{"formula": "MgCdSe2", "sg": "P3m1", "xc": "DFT-PBE", "remark": "without LO-TO splitting", "highest-frequency Γ mode without LO–TO splitting [cm-1]": 262}
{"formula": "BiGaSe2Te", "sg": "R3m", "xc": "PET-OMAD-S+D3(BJ) (machine-learned potential)", "elastic stiffness constant C11 [GPa]": 60.13, "elastic stiffness constant C12 [GPa]": 56.74, "elastic stiffness constant C13 [GPa]": 36.93, "elastic stiffness constant C33 [GPa]": 67.65, "elastic stiffness constant C44 [GPa]": -3.98}
{"formula": "BaH2", "sg": "Fm-3m", "xc": "MACE-MPA-0+D3(BJ) (machine-learned potential)", "atomic volume [Å3/atom]": 20.3, "experiment": "BaH2 (Pnma): volume = 18.54 Å³/atom (diffraction)"}
{"formula": "ClCuMgP", "sg": "R3m", "xc": "DFT (LDA)", "atomic volume [Å3/atom]": 18.4}
{"formula": "CHgOSn", "sg": "R3m", "xc": "DFT-PBE", "elastic stiffness constant C44 [GPa]": 36.04, "Voigt-Reuss-Hill Poisson ratio ν_VRH": 0.298, "longitudinal sound speed in the polycrystalline material [km s⁻¹]": 4.350, "polycrystalline shear wave velocity [km s⁻¹]": 2.332, "θ_D from elastic constants [K]": 300.4}
{"formula": "Co2Ni3Si10", "sg": "Immm", "xc": "DFT-r2SCAN", "electronic density of states near the Fermi level (within about 0.4 eV) [states/eV per atom]": 0.150}
{"formula": "PbSi2N4", "sg": "Pm", "xc": "DFT (LDA)", "remark": "doubtful: it includes the strain energy of another functional's geometry", "formation energy per atom [eV per atom]": -0.44}
{"formula": "GaSe", "case": "free-standing 2D crystal", "xc": "DFT-HSE06", "EA [eV]": 3.24}
{"formula": "Cu2NiZn", "sg": "P4/mmm", "case": "(001) plane strained biaxially by -1%", "xc": "DFT-r2SCAN", "atomic volume [Å3/atom]": 11.4, "experiment": "unstrained Cu2NiZn (P4/mmm): volume = 12.01 Å³/atom (diffraction)"}
{"formula": "AgMo", "sg": "Pm-3m", "xc": "DFT-PBEsol", "formation energy per atom [eV per atom]": 0.94}
{"formula": "CuInSe2", "sg": "P-4m2", "xc": "PBEsol+D3", "atomic volume [Å3/atom]": 24.0, "experiment": "CuInSe2 (I-42d): volume = 24.30 Å³/atom (293 K, diffraction)"}
{"formula": "ordered SrHf0.5Zr0.5O3", "sg": "P4/mmm", "case": "under an applied pressure of 10 GPa", "xc": "HSE06@PBE", "calculated band gap [eV]": 5.48}
{"formula": "Al3C4Ta2", "sg": "P6_3/mmc", "xc": "MACE-MPA-0 (machine-learned potential)", "formation energy per atom [eV per atom]": -0.32}
{"formula": "As2Te2Se", "sg": "R3m", "xc": "PBE+D3(BJ)", "lowest optical-branch frequency at the BZ center (negative for an imaginary mode) [cm-1]": 25.68}
{"formula": "Al3As2P", "sg": "Cmc2_1", "xc": "DFT-r2SCAN", "remark": "doubtful", "electron effective mass m* [m₀]": 0.31}
{"formula": "GeTe", "case": "free-standing 2D crystal", "xc": "DFT-PBEsol", "EA [eV]": 3.48}
{"formula": "Mg3S2Se3TeZn3", "sg": "P31m", "xc": "PET-OMat-S (machine-learned potential)", "atomic volume [Å3/atom]": 25.0}
{"formula": "ordered Ge0.75Sn0.25", "sg": "R3m", "case": "ε = +3% along [11-20], all other strain components zero", "xc": "GFN1-xTB (tight binding)", "strain energy [meV atom⁻¹]": 7.092, "uniaxial stress (+ tensile, − compressive) [GPa]": 2.744}
{"formula": "zinc-blende InAs", "sg": "F-43m", "case": "+2% uniaxial strain along [001]", "xc": "PET-OMAD-S (machine-learned potential)", "strain energy [meV atom⁻¹]": 1.665, "uniaxial stress (+ tensile, − compressive) [GPa]": 0.939}
{"formula": "ordered Cd0.75Zn0.25Te", "sg": "P-43m", "xc": "PET-OMat-S (machine-learned potential)", "remark": "without LO-TO splitting", "highest-frequency Γ mode without LO–TO splitting [cm-1]": 153}
{"formula": "Mo2ReS8V", "sg": "Pmm2", "case": "(010) plane strained biaxially by -2.4%", "xc": "r2SCAN+D3(BJ)", "longest Mo–X distance (X = first-shell neighbor) [Å]": 2.408, "lattice strain perpendicular to the (010) planes [%]": 0.786}
{"formula": "FMgNZn", "sg": "P-6m2", "case": "(0001) plane strained biaxially by -1%", "xc": "DFT-HSE06", "calculated band gap [eV]": 1.01}
{"formula": "Co6LiN4", "sg": "P-6m2", "xc": "DFT-PBEsol", "remark": "doubtful", "atomic volume [Å3/atom]": 8.2}
{"formula": "ordered Ge0.5Si2.5N4", "sg": "I-4", "case": "(110) plane strained biaxially by +3%", "xc": "PET-OMAD-S+D3(BJ) (machine-learned potential)", "atomic volume [Å3/atom]": 10.2}
{"formula": "Pt3HgO6", "sg": "Cmmm", "xc": "HSE06@PBE", "calculated band gap [eV]": 0.98}
{"formula": "AsCl6K2Na", "sg": "Fm-3m", "case": "under an applied pressure of 4 GPa", "xc": "DFT-PBE", "electron effective mass m* [m₀]": 0.51}
{"formula": "Ba2BiMn2Sb3", "sg": "I4mm", "case": "(001) plane strained biaxially by -3%", "xc": "DFT-PBE", "lattice strain perpendicular to the (001) planes [%]": 2.710}
{"formula": "CV2", "sg": "Fd-3m", "xc": "SevenNet-0 (machine-learned potential)", "remark": "without LO-TO splitting", "highest-frequency Γ mode without LO–TO splitting [cm-1]": 607}
{"formula": "F10Fe3K", "sg": "Pma2", "xc": "PBE+U", "formation energy per atom [eV per atom]": -2.70}
{"formula": "ordered W0.5Mo0.5S1.25Se0.75", "sg": "Pm", "case": "ε_[100] = +2.4%, uniaxial", "xc": "GFN1-xTB (tight binding)", "m_h* (harmonic average over directions) [m₀]": 0.955, "strain energy [meV atom⁻¹]": 4.890, "uniaxial stress (+ tensile, − compressive) [GPa]": 3.533}
{"formula": "STeW", "case": "free-standing 2D crystal", "xc": "DFT-HSE06", "calculated E_g (direct) [eV]": 2.033}
{"formula": "Ge2NbO8Sc", "sg": "I-4", "xc": "MACE-MPA-0 (machine-learned potential)", "atomic volume [Å3/atom]": 10.4}